First-principles data

formula  space group  system  functional  result  measured
Sn3GaNi2Ca2  Cm, monoclinic  at a pressure of 0.5 GPa  HSE12s  calculated band gap 0.00 eV  -
Gd2Pd6In  P-3m1  -1.5% uniaxial strain along [0001]  HSE06  volume 19.1 Å³/atom  -
Ba2SnSeS6  Pmn21  -  LAK  mean electron mass 0.36 m_e  -
TiSnSe4  P-42c, tetragonal  -  vdW-DF2  reflectance at 589 nm 35.03 %; refractive index at 589 nm 3.502; extinction coefficient at 589 nm 1.138; refractive index at 193 nm 1.412; extinction coefficient at 193 nm 1.258  -
copper aluminum ditelluride  Pmn2_1, orthorhombic  -  HSE06  calculated smallest direct gap 1.062 eV  CuAlTe2 (I-42d): band gap = 2.06 eV
Ni3CdAl2  P4/mmm  -  PBEsol  volume 12.6 Å³/atom  -
TlSbF4  C2, monoclinic  -  r2SCAN  volume 19.1 Å³/atom  TlSbF4 (P21/c): volume = 18.04 Å³/atom (diffraction)
Al5GaFe4  P4/mmm, tetragonal  without spin polarization  PBEsol  density of states within about 0.4 eV of the Fermi level 0.927 states/eV per atom; energy relative to the ferromagnetic start 18.94 meV per Fe atom  -